Simulation summary

We ran r²SCAN on ordered Mg0.5Zn0.5LaIn [C2/m, #12] and found that its unit cell dimension a is 6.402 Å, its cell parameter along the b axis is 16.23 Å, its lattice constant c is 4.412 Å, its ρ_calc is 5.971 g/cm3 and its mean nearest-neighbor separation is 3.050 Å. We ran PBEsol on WMnFeAl [F-43m] and found that its unit cell dimension a is 5.800 Å, its ρ_calc is 10.95 g/cm3 and its mean nearest-neighbor separation is 2.512 Å. We ran r²SCAN on Ti4NbN4 [I4/m] and found that its unit cell dimension a is 6.707 Å, its lattice constant c is 4.265 Å, its ρ_calc is 5.893 g/cm3 and its mean nearest-neighbor separation is 2.076 Å. When SnCa3O (Pm-3m) is measured, a = 4.834 Å (antiperovskite). When antiperovskite SnCa3O [Pm-3m, #221] is calculated with r²SCAN, the unit cell dimension a is 4.826 Å, the ρ_calc is 3.765 g/cm3, the mean nearest-neighbor separation is 2.613 Å, the shortest O nearest-neighbour distance is 2.413 Å and the longest O bond length in the first coordination shell is 2.413 Å. We ran r²SCAN on PdCoPt6Fe8 [P-1, #2] and found that its unit cell dimension a is 4.505 Å, its cell parameter along the b axis is 7.125 Å, its lattice constant c is 7.148 Å, its ρ_calc is 13.56 g/cm3, its mean nearest-neighbor separation is 2.521 Å and its shortest Pt nearest-neighbour distance is 2.524 Å. When Sn4VTe10 [P-3m1, #164] (under uniaxial strain of -3% in the [11-20] direction) is calculated with rVV10, the unit cell dimension a is 4.311 Å, the lattice constant c is 30.67 Å, the ρ_calc is 6.270 g/cm3, the mean nearest-neighbor separation is 2.994 Å, the shortest V nearest-neighbour distance is 2.822 Å and the longest V bond length in the first coordination shell is 2.847 Å. We ran r²SCAN+D3(BJ) on CN2OSe2 [P212121] and found that its unit cell dimension a is 4.427 Å, its cell parameter along the b axis is 9.123 Å, its lattice constant c is 10.79 Å, its ρ_calc is 3.262 g/cm3 and its mean nearest-neighbor separation is 1.530 Å. In the lab, ZnBaSi (P63/mmc) shows a = 4.387, c = 9.683 Å (diffraction). When ZnBaSi [P63/mmc, #194] is calculated with r²SCAN, the unit cell dimension a is 4.351 Å, the lattice constant c is 9.838 Å, the ρ_calc is 4.753 g/cm3, the mean nearest-neighbor separation is 2.846 Å, the shortest Si nearest-neighbour distance is 2.512 Å and the longest Si bond length in the first coordination shell is 2.512 Å.